[GGA-PBEsol] LaGa in Pm-3m, no. 221: cell volume per atom = 26 Å3/atom
[DFT-LDA] 1T-PtSe2 in P-3m1, +0.75% biaxial strain in the (0001) plane (remark: without LO-TO splitting): highest Γ-point phonon frequency = 219 cm⁻¹
[r2SCAN meta-GGA] Mg4HgPbSe4Te2 in Cm, +3% biaxial strain in the (010) plane, other dimensions held: average electron effective mass = 0.27 m_e
[HSE06 hybrid DFT] FePt₃ in P4/mmm, no. 123: cell volume per atom = 15 Å3/atom; vs lab value: FePt3 (Pm-3m): volume 14.42 Å³/atom (diffraction)
[r2SCAN meta-GGA] LiTaF₆ in P4₂/mcm, no. 132: K0 = 37 GPa
[PET-OMAD-S (machine-learned potential)] NiSbSn in R-3m, no. 166, -1.5% (0001) biaxial strain: E(ε) − E(0) = 2.006 meV per atom, average in-plane stress (tensile positive) = -1.078 GPa
[r2SCAN meta-GGA] UBi2O6 in P-3m1, +1% biaxial strain in the (0001) plane: cell volume per atom = 14 Å3/atom
[GGA-PBEsol] CrMnAl₂ in P4/mmm, no. 123: lowest optical-branch frequency at the BZ center (negative for an imaginary mode) = 176.8 cm⁻¹
[r2SCAN meta-GGA] RuCrCoGa in F-43m, no. 216 (remark: doubtful): net spin moment = 0.5 μB/atom
[WC] ordered Hg₀.₇₅Zn₀.₂₅Te in Amm2, no. 38: energy relative to the ordered I-42m structure = 9.389 meV per atom
[SevenNet-l3i5 (machine-learned potential)] ordered MgS₀.₂₅Se₀.₅Te₀.₂₅ in C2, no. 5: cell volume per atom = 28 Å3/atom
[r2SCAN meta-GGA] TiVPb₂S₈ in P-3m1, no. 164: net spin moment = 0.1 μB/atom
[HSE06 hybrid DFT] USn in R-3m, no. 166, uniaxial ε_[0001] = +2.4%, ε⊥ = 0 (remark: doubtful: it relaxed to a cell whose proportions differ from the given one's by over 8%): mean density of states in a window of roughly ±0.2 eV centred on EF = 0.581 states/eV per atom, spin polarization near the Fermi level = 3.54 %, maximum local spin moment = 2.045 μB, E(ε) − E(0) = 7.876 meV per atom, σ_uniaxial (tensile > 0) = 3.916 GPa
[PET-MAD-S 1.6 (machine-learned potential)] Ba4SnBr10 in I4/m (remark: without LO-TO splitting): highest Γ-point phonon frequency = 126 cm⁻¹
[rev-vdW-DF2] MgGeIn2O5 in P3m1: lowest optical-branch frequency at the BZ center (negative for an imaginary mode) = -116.3 cm⁻¹
[HSE06+D3(BJ)] CuSnBi in R-3m, no. 166: computed band gap Eg = 0.0 eV